Computed values

DFT (LDA) run on NaLaHfZrO6 [Cm] (remark: doubtful: it includes the strain energy of another functional's geometry) finished: formation enthalpy = -3.6 eV/atom
DFT-PBEsol run on ZrSiO4 [Imm2], under -1.5% of biaxial strain in the (110) plane (on the ordered crystal's own axes) finished: length of lattice vector a = 5.742 Å, unit cell dimension b = 5.946 Å, c-axis lattice parameter = 8.120 Å
DFT-PBEsol run on (10-10) wurtzite aluminum nitride surface [P63mc], film 16.2 angstroms in thickness finished: calculated band gap E_g = 2.8 eV; vs experiment: bulk AlN (adamantine, P63mc): band gap 6.2 eV (300 K)
HSE06@PBE run on (110) cubic cadmium fluoride surface, film 7.5 angstroms in thickness finished: calculated minimum vertical band gap = 5.373 eV; vs experiment: bulk CdF2 (Fm-3m): smallest direct gap 8.7 eV
PBE+D3(BJ)+SOC run on Al3GaP3As [Cm] finished: calculated band gap E_g = 1.5 eV
DFT-PBE run on (010) SiGe surface [Cm], H-terminated 7.9 Å slab finished: valence band maximum below the vacuum level = 4.6 eV
PW91 run on Bi2Sb2S3Te3, isolated sheet finished: EA = 4.8 eV
PET-OMat-S (machine-learned potential) run on CoNi3Si8 [Pm-3m], neutral Si vacancy, 24-atom cell, from the pure elements finished: formation enthalpy = 1.5 eV
LAK run on Bi4Sb2Te9, isolated sheet finished: EA = 4.0 eV
DFT-PBEsol run on Ti4AuZn [C2/m] finished: density of states N(E) averaged over approximately E_F ± 0.4 eV = 0.756 states/eV per atom
DFT (LDA) run on (11-20) Ge5Si2C surface [P3m1], film 3.8 angstroms in thickness finished: EA = 4.4 eV
DFT-PBEsol run on (11-20) Al2NP surface [P3m1], film 5.2 angstroms in thickness finished: EA = 4.0 eV
r2SCAN+D3(BJ) run on RbThCuS3 [Cmcm], neutral H interstitial, 36-atom cell finished: total magnetic moment per cell = 1 Bohr magnetons, max. atomic spin moment m_s = 0.402 Bohr magnetons
DFT-PBE run on (001) Ni2GeSi surface [P21], film 4.7 angstroms in thickness finished: calculated band gap E_g = 0.0 eV
PBE+D3(BJ) run on (110) CuAu-type MgIn surface, film 14.0 angstroms in thickness (remark: doubtful: it includes the strain energy of another functional's geometry) finished: surface energy per unit area = 0.9 J/m^2
DFT-PBEsol run on (11-20) HfZrCO surface [R3m], film 4.9 angstroms in thickness finished: work function Φ = 3.6 eV